DFT results

According to PET-OMat-S (machine-learned potential), SrCaCu₂Sb₂ in P3̄m1 has an E_form of -0.67 eV atom⁻¹. According to PET-MAD-S 1.6 (machine-learned potential), rock salt PbS (R3m starting geometry) has a V/N of 26.8 Å³ per atom. When PbS (Fm-3m) is measured, the volume is 25.91 Å³/atom (150 K, diffraction). At the DFT (PBEsol) level, TiSiO₄ in Cmmm (+3% equibiaxial strain in (001)) (remark: without LO-TO splitting) shows a highest phonon wavenumber at q = 0 (without LO–TO splitting) of 798 1/cm. According to DFT (PBEsol), theta-TaN in P6̄m2 has a lowest zone-center optical phonon frequency (negative if imaginary) of 531.9 1/cm. At the DFT (PBE) level, NaBi3 in Pm-3m (remark: doubtful) shows a mean carrier speed at the Fermi energy of 8.389 10⁵ m/s. At the DFT (PBE) level, CaZn₂S₂Te in Imm2 shows an E_form of -0.92 eV atom⁻¹. At the HSE06@PBE level, a two-dimensional structure of SnBiSbTe₄ shows an ionization potential (IP) of 5.14 eV. At the DFT (PBEsol) level, La₂InAl₂Sb in Imm2 (-3% equibiaxial strain in (001)) shows a longest center-to-vertex distance in the Al coordination polyhedron of 2.649 Å and a strain component in the direction normal to (001) of 2.523 %. According to PBE+D3(BJ), Ga₈Se₇S in P3m1 (-2.4% equibiaxial strain in (0001)) has a lattice constant a of 3.661 Å, a unit-cell edge length c of 32.02 Å, a density of 5.104 g/cm³, an average nearest-neighbor distance ⟨d_NN⟩ of 2.432 Å, a shortest Ga–neighbor distance in the first coordination shell of 2.363 Å and a longest center-to-vertex distance in the Ga coordination polyhedron of 2.446 Å. At the DFT (r2SCAN) level, a two-dimensional structure of FeCl₂ (with the lattice vectors of FeBr₂) shows a mean density of states in a window of roughly ±0.2 eV centred on E_F of 1.042 states/eV per atom, a degree of spin polarisation around E_F of -100 % and a highest spin moment of any atom of 3.637 Bohr magnetons. According to HSE06@PBE, CdHfAs₂ in R3m (under 1 GPa pressure) has a calculated band gap of 1.22 eV. At the SCAN level, Ta2O5 in Cmmm (-1.5% biaxial strain in the (001) plane) (remark: doubtful) shows an electron band mass of 0.42 mₑ.